Computed values

Compound & Symmetry & Case & Functional & Calculated band gap [eV] & measured \\
\hline
Ba2Au & P-3m1 & - & optB86b-vdW & 0.00 & - \\
CdPd10Zn & C2/m, No. 12 & - & hybrid DFT (HSE06) & 0.00 & - \\
Ra2ZrSnO6 & Fm-3m & - & hybrid DFT (HSE06) & 5.49 & - \\
MgZnO2 & Cmmm & +1.5% biaxial strain in the (001) plane & hybrid DFT (HSE06) & 3.70 & Mg0.5Zn0.5O (alloy): band gap = 4.5 eV (film) \\
Al6IrPt4Rh & I4/mmm, No. 139 & - & HISS & 0.00 & - \\
CuPt2Ta & Pmmm, No. 47 & - & hybrid DFT (HSE06) & 0.00 & - \\
wurtzite InN & P63mc & -4.5% biaxial strain in the (10-10) plane & DFT (LDA) & 0.00 & unstrained InN (P63mc): band gap = 0.7 eV (photoluminescence) \\
Br2CdH4O2 & C2/m, No. 12 & lattice fixed to that of MgH4O2Br2 & hybrid DFT (HSE06) & 4.71 & - \\
Au2CaIn & I4/mmm, No. 139 & - & hybrid DFT (HSE06) & 0.00 & - \\
TaAgInSn & Pmmm & - & r²SCAN+SOC & 0.00 & - \\
GeMg2N4Sn & Pmn2_1, No. 31 & uniaxial strain ∥ [100]: -1.5%, transverse dimensions constant & DD-RSH-CAM & 3.44 & - \\
VRuPtPd & Pmmm & - & hybrid DFT (HSE06) & 0.00 & - \\